DFT results

A (11-20) slab of rhombohedral ordered PbTe0.5S0.5 (#166) (film 4.4 angstroms in thickness) was studied in LDA, where its calculated lowest direct band-gap energy E_dir equals 1.520 eV.
Within PBE0@PBE, the (001) surface of rock-salt ZnO (Fm-3m) (6.4 Å film) is found to have a calculated lowest direct band-gap energy E_dir of 4.497 eV. Experimentally, bulk ZnO (P63mc) has a band gap of 3.3 eV (298 K).
A (11-20) slab of hexagonal zinc telluride (#186) (film 8.6 angstroms in thickness) was studied in HSE06@PBE, where its calculated lowest direct band-gap energy E_dir equals 2.971 eV. Measurements on ZnTe (P63mc) find an optical gap of 3.13 eV (nanostructure, 1.5 nm, (11-20) face, UV-Vis absorption).
A two-dimensional structure of monoclinic ordered W0.5Mo0.5Te2 (#8) (layer count 1) was studied in HSE06@PBE, where its calculated lowest direct band-gap energy E_dir equals 1.674 eV.
A (001) slab of monoclinic ordered Ge0.5Si0.5O2 (#14) (film 7.0 angstroms in thickness) was studied in PBE0@PBE, where its calculated lowest direct band-gap energy E_dir equals 5.610 eV.
Within revPBE, a (11-20) slab of w-boron nitride (#186) (film 7.7 angstroms in thickness) is found to have a calculated lowest direct band-gap energy E_dir of 4.282 eV. In the lab, BN (hexagonal (layered), P63/mmc) shows a smallest direct gap of 6.42 eV (film, 300 K, photocurrent excitation spectroscopy).
Within rev-vdW-DF2, the (010) surface of InGa2N3 (Imm2) (10.0 Å film) is found to have a calculated lowest direct band-gap energy E_dir of 0.846 eV.
A (001)-cut slab of hafnium dioxide (HfO2) (approximately 8 Å thick) was studied in RPBE, where its calculated lowest direct band-gap energy E_dir equals 3.189 eV.
Within r2SCAN, the (100) surface of In3Al2As2Sb3 (Imm2) (6.7 Å film) is found to have a calculated lowest direct band-gap energy E_dir of 0.777 eV.
K3SbS4 (I-43m) was studied in PBEsol, where its calculated lowest direct band-gap energy E_dir equals 2.223 eV.
Within PBE, a (100) slab of orthorhombic zinc(II) chloride (film 9.6 angstroms in thickness) is found to have a calculated lowest direct band-gap energy E_dir of 3.244 eV.
A sheet of HfSSe (C2/m) (2 layers) was studied in HSE06@PBE, where its calculated lowest direct band-gap energy E_dir equals 1.543 eV.
Within PBE0@PBE, a (11-20) slab of rhombohedral SnPbSSe (#160) (film 6.4 angstroms in thickness) is found to have a calculated lowest direct band-gap energy E_dir of 1.833 eV.
A (11-20)-cut slab of gallium(III) antimonide (GaSb) (~8 Å thick, outermost Sb replaced by P) was studied in HSE06, where its calculated lowest direct band-gap energy E_dir equals 2.089 eV.
Within r2SCAN, a (11-20) slab of trigonal B2AlAsSb2 (#156) (film 7.6 angstroms in thickness) is found to have a calculated lowest direct band-gap energy E_dir of 0.882 eV.
The (111) surface of Cs2TeI6 (Fm-3m) (20.1 Å film) was studied in PBE0@PBE, where its calculated lowest direct band-gap energy E_dir equals 2.755 eV.